Computed values

Compound; Symmetry; Functional; Result; expt.
Ba₂Fe₂As₄O₁₁; I4/mcm, #140; PBEsol+DMFT at 600 K with no U on the anions; "DMFT absorption onset (α = 5 μm⁻¹) in the insulating state 3.6 eV; optical absorption coefficient α at λ = 633 nm (DMFT) 0.0 per μm; 633 nm optical reflectivity within DMFT 12 %; calculated paramagnetic bandgap Eg in the dynamical mean-field theory optics calculation 2.8 eV; DMFT solar absorptance of a 200 nm film 2 %"; -
α-MnMoO4-type chromium vanadate; C2/m, #12; r²SCAN+DMFT at 600 K with no U on the anions; "DMFT absorption onset (α = 5 μm⁻¹) in the insulating state 2.1 eV; DMFT solar absorptance of a 200 nm film 32.3 %; optical absorption coefficient α at λ = 633 nm (DMFT) 2.2 per μm; 633 nm optical reflectivity within DMFT 22 %; calculated paramagnetic bandgap Eg in the dynamical mean-field theory optics calculation 1.8 eV"; CrVO4 (Cmcm): optical gap = 2.62 eV (from a Tauc plot for direct transitions, at room temperature, by optical absorption, on a pressed polycrystalline pellet)
CrSnAsO₆; P4₂nm, #102; r²SCAN+DMFT at 600 K with no U on the anions; "DMFT absorption onset (α = 5 μm⁻¹) in the insulating state 2.9 eV; solar-weighted absorptance of the 200-nm-thick insulator film from dynamical mean-field theory 16 %; optical absorption coefficient α at λ = 633 nm (DMFT) 0.5 per μm; 633 nm optical reflectivity within DMFT 16 %; calculated paramagnetic bandgap Eg in the dynamical mean-field theory optics calculation 1.2 eV"; -
NiMnSc2O6; P21/c; r²SCAN+DMFT at 600 K with no U on the anions; "DMFT absorption onset (α = 5 μm⁻¹) in the insulating state 2.5 eV; DMFT solar absorptance of a 200 nm film 17.4 %; optical absorption coefficient α at λ = 633 nm (DMFT) 0.0 per μm; 633 nm optical reflectivity within DMFT 18 %; calculated paramagnetic bandgap Eg in the dynamical mean-field theory optics calculation 2.3 eV"; -
Ni₂InSbO₆; R3, #146; r²SCAN+DMFT at 600 K with no U on the anions; "DMFT absorption onset (α = 5 μm⁻¹) in the insulating state 2.9 eV; solar-weighted absorptance of the 200-nm-thick insulator film from dynamical mean-field theory 21 %; optical absorption coefficient α at λ = 633 nm (DMFT) 0.9 per μm; 633 nm optical reflectivity within DMFT 15 %"; -
iron(II) oxide; Immm, #71; PBEsol+DMFT at 600 K with no U on the anions; "DMFT absorption onset (α = 5 μm⁻¹) in the insulating state 3.3 eV; optical absorption coefficient α at λ = 633 nm (DMFT) 0.2 per μm; 633 nm optical reflectivity within DMFT 13 %; calculated paramagnetic bandgap Eg in the dynamical mean-field theory optics calculation 1.0 eV; DMFT solar absorptance of a 200 nm film 8.7 %"; -
NiGeTeO₆; P3̄1c, #163; r²SCAN+DMFT at 600 K with no U on the anions; "DMFT absorption onset (α = 5 μm⁻¹) in the insulating state 3.6 eV; DMFT solar absorptance of a 200 nm film 3 %; optical absorption coefficient α at λ = 633 nm (DMFT) 0.0 per μm; 633 nm optical reflectivity within DMFT 12 %; calculated paramagnetic bandgap Eg in the dynamical mean-field theory optics calculation 2.5 eV"; -
Ga₂V₃O₈; C2/c, #15; r²SCAN+DMFT at 600 K with no U on the anions; "DMFT absorption onset (α = 5 μm⁻¹) in the insulating state 1.3 eV; DMFT solar absorptance of a 200 nm film 60.1 %; optical absorption coefficient α at λ = 633 nm (DMFT) 5.6 per μm; 633 nm optical reflectivity within DMFT 16 %"; -
Cu2NiO2; C2/c; r²SCAN+DMFT at 600 K with no U on the anions; "DMFT absorption onset (α = 5 μm⁻¹) in the insulating state 2.1 eV; solar-weighted absorptance of the 200-nm-thick insulator film from dynamical mean-field theory 38 %; optical absorption coefficient α at λ = 633 nm (DMFT) 2.9 per μm; 633 nm optical reflectivity within DMFT 24 %; energy gap of the paramagnetic phase in the DMFT optical-response calculation 1.2 eV"; -
GaCrTeO6; P42nm; r²SCAN+DMFT at 600 K with no U on the anions; "DMFT absorption onset (α = 5 μm⁻¹) in the insulating state 2.9 eV; DMFT solar absorptance of a 200 nm film 19.5 %; optical absorption coefficient α at λ = 633 nm (DMFT) 0.8 per μm; 633 nm optical reflectivity within DMFT 16 %"; -
O3-sodium ferrite; -; PBEsol+DMFT at 600 K with no U on the anions; "DMFT absorption onset (α = 5 μm⁻¹) in the insulating state 3.7 eV; optical absorption coefficient α at λ = 633 nm (DMFT) 0.0 per μm; 633 nm optical reflectivity within DMFT 9 %; calculated paramagnetic bandgap Eg in the dynamical mean-field theory optics calculation 3.3 eV; solar-weighted absorptance of the 200-nm-thick insulator film from dynamical mean-field theory 1 %"; -
RaCo₂(PO₄)₂; P3̄, #147; PBEsol+DMFT at 600 K with no U on the anions; "DMFT absorption onset (α = 5 μm⁻¹) in the insulating state 5.7 eV; optical absorption coefficient α at λ = 633 nm (DMFT) 0.0 per μm; 633 nm optical reflectivity within DMFT 6 %; calculated paramagnetic bandgap Eg in the dynamical mean-field theory optics calculation 3.3 eV; solar-weighted absorptance of the 200-nm-thick insulator film from dynamical mean-field theory 0.00 %"; -
hausmannite (trimanganese tetraoxide); -; PBEsol+DMFT at 600 K with no U on the anions; "DMFT absorption onset (α = 5 μm⁻¹) in the insulating state 2.7 eV; optical absorption coefficient α at λ = 633 nm (DMFT) 3.3 per μm; 633 nm optical reflectivity within DMFT 15 %; calculated paramagnetic bandgap Eg in the dynamical mean-field theory optics calculation 1.6 eV; DMFT solar absorptance of a 200 nm film 30.9 %"; -
nickel(II) oxide; Fm3̄m, #225; r²SCAN+DMFT at 600 K with no U on the anions; "DMFT absorption onset (α = 5 μm⁻¹) in the insulating state 4.4 eV; solar-weighted absorptance of the 200-nm-thick insulator film from dynamical mean-field theory 0.00 %; optical absorption coefficient α at λ = 633 nm (DMFT) 0.0 per μm; 633 nm optical reflectivity within DMFT 11 %; calculated paramagnetic bandgap Eg in the dynamical mean-field theory optics calculation 3.0 eV"; band gap = 3.7 eV (rock salt)
SrLaMnSbO6; Pc; PBEsol+DMFT at 600 K with no U on the anions; "DMFT absorption onset (α = 5 μm⁻¹) in the insulating state 3.1 eV; optical absorption coefficient α at λ = 633 nm (DMFT) 0.0 per μm; 633 nm optical reflectivity within DMFT 15 %; calculated paramagnetic bandgap Eg in the dynamical mean-field theory optics calculation 2.0 eV; solar-weighted absorptance of the 200-nm-thick insulator film from dynamical mean-field theory 9 %"; -
Mn3Se2S4; P3m1; r²SCAN+DMFT at 600 K with no U on the anions; "DMFT absorption onset (α = 5 μm⁻¹) in the insulating state 0.7 eV; solar-weighted absorptance of the 200-nm-thick insulator film from dynamical mean-field theory 93 %; optical absorption coefficient α at λ = 633 nm (DMFT) 30.8 per μm; 633 nm optical reflectivity within DMFT 38 %"; -
Na₃V₃O₈; C2/c, #15; r²SCAN+DMFT at 600 K with no U on the anions; "DMFT absorption onset (α = 5 μm⁻¹) in the insulating state 2.1 eV; DMFT solar absorptance of a 200 nm film 36.4 %; optical absorption coefficient α at λ = 633 nm (DMFT) 3.5 per μm; 633 nm optical reflectivity within DMFT 16 %"; -
MnPdTeO₆; P3̄1c, #163; PBEsol+DMFT at 600 K with no U on the anions; "DMFT absorption onset (α = 5 μm⁻¹) in the insulating state 1.6 eV; optical absorption coefficient α at λ = 633 nm (DMFT) 17.8 per μm; 633 nm optical reflectivity within DMFT 31 %; calculated paramagnetic bandgap Eg in the dynamical mean-field theory optics calculation 1.6 eV; DMFT solar absorptance of a 200 nm film 53.1 %"; -
nickel pyrovanadate; P2₁/c, #14; r²SCAN+DMFT at 600 K with no U on the anions; "DMFT absorption onset (α = 5 μm⁻¹) in the insulating state 2.9 eV; solar-weighted absorptance of the 200-nm-thick insulator film from dynamical mean-field theory 8 %; optical absorption coefficient α at λ = 633 nm (DMFT) 0.0 per μm; 633 nm optical reflectivity within DMFT 17 %; calculated paramagnetic bandgap Eg in the dynamical mean-field theory optics calculation 2.8 eV"; -
Cs2MnCl4; I4/mmm; r²SCAN+DMFT at 600 K with no U on the anions; "DMFT absorption onset (α = 5 μm⁻¹) in the insulating state 5.2 eV; solar-weighted absorptance of the 200-nm-thick insulator film from dynamical mean-field theory 0.00 %; optical absorption coefficient α at λ = 633 nm (DMFT) 0.0 per μm; 633 nm optical reflectivity within DMFT 8 %; calculated paramagnetic bandgap Eg in the dynamical mean-field theory optics calculation 3.9 eV"; -
CaFe₃Si₄O₁₂; C2, #5; PBEsol+DMFT at 600 K with no U on the anions; "DMFT absorption onset (α = 5 μm⁻¹) in the insulating state 5.2 eV; optical absorption coefficient α at λ = 633 nm (DMFT) 0.0 per μm; 633 nm optical reflectivity within DMFT 8 %; calculated paramagnetic bandgap Eg in the dynamical mean-field theory optics calculation 2.2 eV; DMFT solar absorptance of a 200 nm film 0.4 %"; -
cobalt(III) phosphate; Cc, #9; PBEsol+DMFT at 600 K with no U on the anions; "DMFT absorption onset (α = 5 μm⁻¹) in the insulating state 4.2 eV; optical absorption coefficient α at λ = 633 nm (DMFT) 0.0 per μm; 633 nm optical reflectivity within DMFT 5 %; calculated paramagnetic bandgap Eg in the dynamical mean-field theory optics calculation 2.3 eV; solar-weighted absorptance of the 200-nm-thick insulator film from dynamical mean-field theory 1 %"; -
sarcopside-type nickel(II) phosphate; -; r²SCAN+DMFT at 600 K with no U on the anions; "DMFT absorption onset (α = 5 μm⁻¹) in the insulating state 5.8 eV; DMFT solar absorptance of a 200 nm film 0.0 %; optical absorption coefficient α at λ = 633 nm (DMFT) 0.0 per μm; 633 nm optical reflectivity within DMFT 7 %; calculated paramagnetic bandgap Eg in the dynamical mean-field theory optics calculation 4.8 eV"; band gap = 4.74 eV (powder, diffuse reflectance)
FeTi₂O₂(PO₄)₂; P2₁/c, #14; PBEsol+DMFT at 600 K with no U on the anions; "DMFT absorption onset (α = 5 μm⁻¹) in the insulating state 2.7 eV; optical absorption coefficient α at λ = 633 nm (DMFT) 2.0 per μm; 633 nm optical reflectivity within DMFT 14 %; calculated paramagnetic bandgap Eg in the dynamical mean-field theory optics calculation 1.5 eV; solar-weighted absorptance of the 200-nm-thick insulator film from dynamical mean-field theory 25 %"; -
GaVO₃; P6₃/mmc, #194; r²SCAN+DMFT at 600 K with no U on the anions; "DMFT absorption onset (α = 5 μm⁻¹) in the insulating state 3.7 eV; DMFT solar absorptance of a 200 nm film 13.7 %; optical absorption coefficient α at λ = 633 nm (DMFT) 0.8 per μm; 633 nm optical reflectivity within DMFT 14 %"; -